trigonal As$_{6}$C$_{6}$Mn$_{2}$Ru [P$\bar{3}$1m]; GGA-PBEsol; bulk modulus 22 GPa
Pd3Al [P63/mmc]; r²SCAN; density of states within about 0.2 eV of the Fermi level 0.723 states/eV per atom
tetragonal La$_{2}$O$_{2}$Pt [I4/mmm]; r²SCAN; hole mass (harmonic mean over directions) 0.363 m_e
trigonal MoN$_{2}$Ta$_{3}$ [P3m1]; WC (remark: doubtful: it includes the strain energy of another functional's geometry); formation energy -0.8 eV/atom
rhombohedral MoS$_{2}$, ε$_{biax}$ = -2.4% in the (0001) plane; r²SCAN+D3(BJ); volume 17 Å³/atom [experiment: unstrained MoS2 (R3m): volume = 17.61 Å³/atom (diffraction)]
hexagonal GeMg$_{2}$ [P$\bar{6}$2m]; GGA-PBEsol; formation energy -0.2 eV/atom [experiment: GeMg2 (Fm-3m): formation enthalpy = -115 kJ/mol]
rhombohedral Ba$_{3}$O$_{9}$Y$_{4}$ [R$\bar{3}$], lattice fixed to that of Ba$_{3}$In$_{4}$O$_{9}$; mTASK; computed band gap 6.1 eV [experiment: unstrained Ba3O9Y4 (R3): band gap = 5.59 eV (powder, diffuse reflectance)]
Cu2CdSiS2Se2 [Fmm2], at 2 GPa; GGA-PBEsol; lowest optical phonon at the zone centre (negative if imaginary) 43.39 cm⁻¹
orthorhombic Br$_{4}$Cu$_{2}$KNa [I222]; GW (G0W0@r²SCAN); computed band gap 3.7 eV
Au6As2O6SeS [R3], on the lattice of Ag6As2O6SeS; GGA-PBEsol; lowest optical phonon at the zone centre (negative if imaginary) 32.26 cm⁻¹
cubic H$_{6}$K$_{2}$Pd [Fm$\bar{3}$m]; LDA (remark: doubtful); hole mass (harmonic mean over directions) 2.237 m_e
In4Co4BiSb3 [P-43m], +1% uniaxial strain along [110]; r²SCAN; lowest optical phonon at the zone centre (negative if imaginary) 59.29 cm⁻¹
VS2 [R3m]; r²SCAN+D3(BJ); magnetic moment 0.3 μB/atom
rhombohedral Cu$_{3}$SSe$_{3}$V [R3m]; GGA-PBEsol; formation energy -0.5 eV/atom
LiO [P-62m], +2% uniaxial strain along [1-100]; GGA-PBEsol (remark: without LO-TO splitting); highest zone-center phonon 893 cm-1 [experiment: unstrained LiO (P63/mmc): highest zone-centre phonon = 788 cm⁻¹ (powder, Raman)]
trigonal AgGa$_{3}$Sc$_{2}$ [P3m1]; GGA-PBEsol; density of states within about 0.2 eV of the Fermi level 0.317 states/eV per atom; shear modulus (Hill average) 55.45 GPa; Young's modulus (Hill average) 138.2 GPa; elastic constant C11 174.8 GPa; elastic constant C12 80.48 GPa; elastic constant C13 47.75 GPa